First-principles data

Q: What does r²SCAN give for WO$_3$ (space group P2/c)?
A: The volume is 21 Å³ per atom.
In the lab, WO3 (P21/c) shows a volume of 13.22 Å³/atom (diffraction).

Q: What does HSE06 give for Cs$_2$KY$_4$CuTa$_8$O$_{28}$ (space group C2)?
A: The volume is 15 Å³ per atom.

Q: What does r²SCAN give for OsBeSi (space group I4mm)?
A: The volume is 11 Å³ per atom.

Task: estimate the r²SCAN result for Ba$_3$LaNi$_8$SiAs$_7$ (space group P4mm).
Answer: volume 19 Å³ per atom

Task: estimate the r²SCAN result for Ti3Zn2N2 (space group P-3m1).
Answer: volume 12 Å³ per atom

Task: estimate the r²SCANh result for FrTaTeO$_6$ (space group Imma).
Answer: volume 15 Å³ per atom

Task: estimate the PBEsol result for ZrRuB (space group Pmma).
Answer: volume 13 Å³ per atom

Q: What does r²SCAN+U give for V2MoO8 (space group Pmn21)?
A: The volume is 13 Å³ per atom.
Experimentally, V2MoO8 (Cmm2) has a volume of 13.18 Å³/atom (diffraction).

Task: estimate the r²SCAN+U result for MnTi$_{23}$O$_{48}$ (space group Cm).
Answer: volume 12 Å³ per atom

Task: estimate the r²SCAN result for Ba$_4$Sr$_5$Cd$_3$Mo$_4$O$_{24}$ (space group P$\bar{1}$).
Answer: volume 14 Å³ per atom

Q: What does r²SCAN give for Ti$_2$Os$_4$AlSb (space group P4/mmm)?
A: The volume is 15 Å³ per atom.

Q: What does r²SCAN give for Ta2Nb3Re5 (space group P4/mmm)?
A: The volume is 16 Å³ per atom.